| Crystal | Symmetry | Case | Functional | Remark | Result | experimental value |
|---|---|---|---|---|---|---|
| Mo3W | P2/m | - | GGA-PBEsol | - | density of states N(E) averaged over approximately EF ± 0.2 eV 0.578 states/eV per atom; shear modulus (VRH average) 134.1 GPa; aggregate Young's modulus Y (VRH) 348.8 GPa | - |
| SnZn2SiO6 | R3 | - | GGA-PBE | - | hole effective mass (harmonic mean over directions) 2.165 m_0 | - |
| Pt2Pd3RuSi3 | Pm | -1.5% uniaxial strain along [100] | PET-OMat-S (machine-learned potential) | - | E_strain 1.442 meV/atom; σ_uniaxial (tensile > 0) -2.071 GPa | - |
| CeFeIrP2 | I-4m2 | - | r2SCAN meta-GGA | doubtful | density of states N(E) averaged over approximately EF ± 0.2 eV 1.096 states/eV per atom | - |
| diamond-cubic Si | Fd-3m | at 8 GPa | GW (G0W0@PBE) | - | calculated minimum direct energy gap 3.248 eV | Si (Fd-3m) at ambient pressure: smallest direct gap 3.48 eV |
| ReMn2Si | Fm-3m | - | DFT-LDA | - | mean atomic volume 11.4 A^3/atom | - |
| GeSb2Se2Te2 | Imm2 | - | GGA-PBE | doubtful: it includes the strain energy of another functional's geometry | formation energy per atom -0.06 eV per atom | - |
| Sn2GeSiO8 | C2 | biaxially strained by +0.75% in the (100) plane | SevenNet-0 (machine-learned potential) | - | mean atomic volume 17.8 A^3/atom | - |
| Al3As2Sb | Imm2 | -2% biaxial strain in the (001) plane | GGA-PBEsol | - | mean atomic volume 24.4 A^3/atom | - |
| IrSb3 (iridium triantimonide) | Im-3 | - | optB88-vdW | - | mean atomic volume 26.8 A^3/atom | volume 24.73 Å³/atom (diffraction) |
| wurtzite magnesium oxide | - | biaxially strained by +1.5% in the (11-20) plane | vdW-DF | - | calculated minimum direct energy gap 3.432 eV | unstrained MgO (rocksalt, Fm-3m): band gap 7.5 eV (approximate value) |
| AlGa2In3N6 | Cm | pressure: 8 GPa | HSE06@PBE | - | calculated minimum direct energy gap 1.787 eV | - |
| CdCl2-type nickel chloride | R-3m | - | HSE06 hybrid DFT | - | maximum spin magnetic moment on a single atom 1.635 μ_B | ordered moment 2.11 μB (for Ni) |
| WO3 (tungsten trioxide) | P1 | biaxially strained by -2.25% in the (001) plane | r2SCAN meta-GGA | doubtful | hole effective mass (harmonic mean over directions) 2.961 m_0 | - |
| Ge2SiC | Cm | - | WC | doubtful: the k-mesh, or the interpolation on it, may be too coarse | density of states N(E) averaged over approximately EF ± 0.2 eV 0.337 states/eV per atom | - |
| ScCsRb2F6 | I4/m | biaxially strained by +1.2% in the (110) plane | HSE06 hybrid DFT | - | calculated minimum direct energy gap 8.232 eV | - |
| NaSi | C2/c | - | GGA-PBEsol | - | formation energy per atom -0.01 eV per atom | - |
| VNbO4 | Cmmm | +1.5% biaxial strain in the (001) plane | PET-OMat-S (machine-learned potential) | - | mean atomic volume 11.8 A^3/atom | - |
| cubic europium titanate | - | +1.5% biaxial (001) strain at constant perpendicular cell length | SevenNet-l3i5 (machine-learned potential) | - | E_strain 6.828 meV/atom; average in-plane stress (tensile positive) 5.744 GPa | - |
| PbZrBa2O6 | P4/mmm | biaxially strained by +2.4% in the (001) plane | GGA-PBEsol | - | electron effective mass m* 0.20 m_0 | - |
| WZ gallium arsenide | - | - | GGA-PBE | - | a-axis length 4.066 Å; c 6.698 Å; crystal density 5.009 g/cm3; mean NN distance 2.494 Å; distance from gallium to the closest atom in its first coordination shell 2.494 Å; maximum distance from Ga to its first-shell neighbors 2.506 Å | a = 3.989, c = 6.564 Å (powder); GaAs (cubic, F-43m): density 5.32 g/cm³ (298 K) |
| NbC (niobium carbide) | P-6m2 | - | GGA-PBE | - | calculated energy band gap 0.00 eV | NbC (Fm-3m): band gap 0 eV (a metal, no gap) |
| MoWTaN3 | R3 | biaxially strained by +3% in the (0001) plane | GGA-PBEsol | - | E_strain 37.74 meV/atom; average in-plane stress (tensile positive) 18.96 GPa | - |
| TiNbBa2O6 | P4/mmm | - | r2SCAN meta-GGA | - | mean atomic volume 13.3 A^3/atom | - |